Calculated properties

formula, space group, system, method, remark, work function [eV], lab value
3R graphite (C), -, "atomically thin sheet, 1L", HSE03, doubtful, 4.3, "C (graphene): work function 4.5 eV (monolayer, pristine, undoped)"
β-WP2(010), -, 5.6 Å slab, r2SCAN, -, 5.1, -
SnO, -, "F substituting for O in a sheet, 1 in 18", r²SCAN+D3(BJ), -, 2.7, -
ZrTiP2Cl2, Pmm2, "sheet, 2 layers", PBE+D3(BJ), doubtful, 5.6, -
NbMnP, Pnma, "(010) surface, 5.4 Å film", PBEsol, -, 4.4, -
Ca3MnO4(010), C2/m, 5.0 Å slab, PBE+U, -, 1.3, -
CoAl2(10-10), P-3m1, 9.5 Å slab, PBE, -, 4.2, -
AuInSn2, -, "(110)-oriented slab, ≈7-Å-thick layer with the outermost In substituted by Ag, indices in the ordered crystal's lattice basis", PBEsol, doubtful, 4.5, -
Li2Sn5, P4/mbm, "(100) surface, 5.1 Å film", r2SCAN, -, 3.9, -
MnP-type CrP(010), -, 6.0 Å slab, PBE, doubtful, 4.5, -
Li2Mg(100), Cmcm, 4.9 Å slab, BLYP, -, 1.8, -
HfTe2, P-3m1, "sheet, 1 layer", LDA, -, 5.0, -
Al2PbGeI2, P3m1, "atomically thin sheet, 2-layer slab", PBE+D3, doubtful, 3.8, -
MnP-type NiSi(001), -, 5.6 Å slab, PBE, -, 4.3, NiSi (Pnma): work function 4.82 eV
hexagonal VB2(11-20), -, 7.5 Å slab, r2SCAN, -, 5.2, VB2 (P6/mmm): work function 4.03 eV (298 K)
FeB-type LaSi(010), -, 7.9 Å slab, PBE+D4, -, 2.9, -
bcc Fe(001), -, 9.9 Å slab, PBE, -, 3.9, work function 4.67 eV ((001) face)
D022 TaPd3(100), -, 3.9 Å slab, PBE, -, 4.9, -
Ni2GeSi(100), P2_1, 13.7 Å slab, PBEsol, -, 4.6, -
3R-NbS2, R3m, "atomically thin sheet, 1L", r²SCAN+rVV10, -, 6.2, -
LaIr2As2(110), P4/nmm, 8.7 Å slab, PW91, -, 4.0, -
MnZnS2(110), P4/mmm, 4.9 Å slab, LDA, -, 4.7, -
C40 TaSi2, P6222, "(0001) surface, 6.6 Å film", PBE, -, 4.2, TaSi2 (P6222): work function 4.71 eV (298 K)
rutile-type WO2(100), -, 10.0 Å slab, PBE, -, 5.9, WO2 (P21/c): work function 4.95 eV
Zr4CN3(010), C2/m, 6.5 Å slab, PBEsol, -, 3.2, -
WMoGe2Si2(110), P4mm, 4.6 Å slab, PBEsol, -, 4.5, -
epsilon-TiO(10-11), -, 9.5 Å slab, PBEsol, -, 3.5, TiO (phase not stated): work function 4.7 eV (photoemission spectroscopy)
WMoO4, Cmmm, "(010) surface, 14.0 Å film", PBEsol, -, 5.3, -
Fe2Co, -, "(001) film, about 12 Å thick ({110} on the underlying cubic axes), with Mo for the outermost Fe", PBEsol, -, 5.2, -
TiIrSi2(001), P2_1/m, 6.0 Å slab, LDA, -, 5.0, -
AuSn4, -, "(001)-oriented slab, thickness ~10 Å, Pd replacing the outermost Sn atoms", PBEsol, -, 4.6, -
TiWRuCu, P4mm, "(110) surface, 6.6 Å film", PBEsol, -, 4.8, -